Calculated properties

1. monoclinic Co1 S5 Sb3 Se3 (No. 8): rev-vdW-DF2 (remark: doubtful: the cells may differ in a second way, such as a distortion that only some of them made, so their differences needn't come from the stated change) volume 22.7 Å3/atom
2. cubic C (No. 227): SCC-DFTB (tight binding) volume 5.6 Å3/atom [expt.: volume = 5.67 Å³/atom (303 K, diffraction)]